Simulation summary

r2SCAN gives CdPbTi6 in Amm2 a formation enthalpy of -0.06 eV atom⁻¹.
In experiments on AgBiBr6Cs2 (Fm-3m), the smallest direct gap is 2.5 eV (film, optical absorption). HSE06 gives AgBiBr6Cs2 in Fm-3m a computed min. direct gap of 3.21 eV.